At the DFT (LDA) level, B2 CoAl in Pm-3m (remark: doubtful) shows a mean magnitude of the group velocity on the Fermi surface of 3.084 10⁵ m/s.

At the RPBE level, TiNbSiGe in Pmm2 (-1% biaxial strain in the (001) plane) shows a calculated bandgap energy of 0.00 eV.

At the SevenNet-0 (machine-learned potential) level, NaInO in F-43m shows a wavenumber of the lowest-lying optical phonon at the Brillouin zone centre (negative if imaginary) of -207.1 cm^-1.

According to DFT (r2SCAN), Zr10SiAsSb6 in P-31m (+2% uniaxial strain along [0001]) has a D(E) averaged from about 0.4 eV below to about 0.4 eV above EF of 0.495 states/eV per atom, an E(ε) − E(0) of 4.049 meV atom⁻¹ and a uniaxial stress (tension positive) of 2.899 GPa.

At the PET-OMat-S (machine-learned potential) level, CoPdNi2 in I-4m2 (remark: without LO-TO splitting) shows an ω_max(Γ) of 251 cm^-1.

As measured, CoGa3 (P42/mnm) has a formation enthalpy of -117.6 kJ/mol, or -0.3047 eV/atom (powder, 298 K, direct synthesis calorimetry). At the DFT (PBE) level, CoGa3 in P42/mnm shows a formation energy per atom of -0.26 eV per atom.

According to DFT (PBE), SrPbZr2O6 in Pmm2 has a formation energy per atom of -2.88 eV per atom.

At the DFT (PBE) level, a free-standing 2D crystal of gallium(II) sulfide (+1.6% uniaxial strain in its plane, at right angles to a shortest lattice vector) shows a calculated minimum direct band gap of 2.358 eV.

When unstrained InS (Pnnm) is measured, the volume is 23.29 Å³/atom (diffraction). At the PET-MAD-S 1.6 (machine-learned potential) level, indium monosulfide in I4/mcm (-0.75% uniaxial strain along [110]) shows a volume of 25.5 Å3/atom.

According to DFT (LDA), PdCoSi2 in P21/m has a D(E) averaged from about 0.2 eV below to about 0.2 eV above EF of 0.299 states/eV per atom.

In experiments on unstrained GaAs (zincblende, F-43m), the band gap is 1.43 eV. According to PBEsol0, gallium arsenide (on the lattice of GaP) has a calculated minimum direct band gap of 2.467 eV.

At the DFT (PBE) level, Fe3Co2Mn in P-3m1 shows a D(E) averaged from about 0.2 eV below to about 0.2 eV above EF of 0.952 states/eV per atom, a spin polarisation of the electronic states near the Fermi level of 28.18 % and a largest atomic spin magnetic moment of 2.571 Bohr magnetons.